As3Mn4P (space group No. 6), +3.6% uniaxial strain parallel to [001] by DFT-PBEsol => computed Eg 0.00 eV
PbS2 (space group Pnma) by DFT-HSE06 => computed Eg 0.98 eV
Au3Cu2Sn (space group No. 65) by HSE12s => computed Eg 0.00 eV
Pd5PtSn8 (space group No. 10), +3.6% [001]/[010] shear strain by DFT-PBEsol => computed Eg 0.00 eV
Br3ClV (space group No. 31), 0.5 GPa by r2SCAN+D3(BJ) (remark: doubtful: the run may have ended in a false, metastable or unconverged electronic or spin state) => computed Eg 0.00 eV
Ba2P2O7 (space group C2/m) by DFT-HSE06 => computed Eg 6.50 eV
Sr3Au2Sn3Pb (space group P1), Cm order with 67% unlike pairs by DFT-HSE06 => computed Eg 0.00 eV
MnGa4 (space group Im-3m), +2% biaxial strain in the (110) plane by DFT (LDA) (remark: not the ground state) => computed Eg 0.00 eV [measured: unstrained MnGa4 (Im-3m): band gap = 0 eV (a metal, no gap)]
AlGa3S2SeTe (space group No. 1) by HSE12s => computed Eg 1.77 eV
C10H12N4O5Se (space group No. 1) by PBEsol+D3 => computed Eg 3.03 eV
Al8CoCu4Rh3 (space group No. 44), (001) in-plane biaxial strain of +1.5%, no out-of-plane cell relaxation by DFT-HSE06 => computed Eg 0.00 eV
rocksalt AsIn, 3 GPa by DFT-HSE06 => computed Eg 0.00 eV [measured: AsIn (sphalerite, F-43m) at ambient pressure: band gap = 0.36 eV (at Γ)]
AgLiPb2S3 (space group No. 8) by DFT-r2SCAN => computed Eg 0.88 eV
Ba2InSn (space group No. 8), -1.5% uniaxial strain parallel to [100] by DFT-r2SCAN => computed Eg 0.00 eV
MgPbHg2Te4 (space group I-42m), on the lattice of MgCdHg2Te4 by DFT-HSE06 => computed Eg 0.74 eV
HfRb4S4 (space group No. 121) by DFT-r2SCAN => computed Eg 2.83 eV
Ag2F2SeSr2Te (space group No. 99) by DFT-HSE06 => computed Eg 1.91 eV
Mn2O7V2 (space group No. 15) by DFT-HSE06 => computed Eg 1.98 eV [measured: Mn2O7V2 (beta, monoclinic thortveitite-like, C2/m): band gap = 1.75 eV (powder, UV-vis diffuse reflectance)]
B19 TiPt (space group Pmma), +4.5% uniaxial strain along [010], other dimensions held by DFT-r2SCAN => computed Eg 0.00 eV
CoFeIr2 (space group No. 59), under biaxial strain of -1% in the (001) plane by DFT-r2SCAN => computed Eg 0.00 eV
AgAuCl4 (space group No. 12) by r2SCAN+D3(BJ) => computed Eg 0.67 eV
Mo3V2W2 (space group No. 12), under biaxial strain of -1.5% in the (001) plane by DFT-PBEsol => computed Eg 0.00 eV
NiCo3 (space group P4/mmm) by DFT-r2SCAN => computed Eg 0.00 eV
Cu2HgPbSe2Te2 (space group No. 5), -3% uniaxial strain parallel to [001] by DFT-HSE06 => computed Eg 0.00 eV
Co2AuAl4 (space group Imm2) by HSE03 => computed Eg 0.00 eV
HgS3Se2Zn4 (space group No. 44) by MS-PBEl => computed Eg 1.29 eV
Ba2O9Sn3Sr (space group No. 123) by DFT-HSE06 => computed Eg 2.64 eV
F6MgMo (space group No. 163), under biaxial strain of +1.6% in the (0001) plane by DFT-HSE06 => computed Eg 2.22 eV
BiCa2NbO6 (space group No. 12), -3% [010] uniaxial strain, lateral dimensions fixed by DFT-HSE06 => computed Eg 2.93 eV
MnTa4 (space group No. 87), at the lattice parameters of Ta4Mo by v2-sregTM => computed Eg 0.00 eV
C5H5NTe3 (space group No. 2), 1.5 GPa by PBE0-1/3 (remark: doubtful) => computed Eg 1.77 eV
C5H10N2O7P2 (space group P-1) by HSE06+D3 => computed Eg 6.24 eV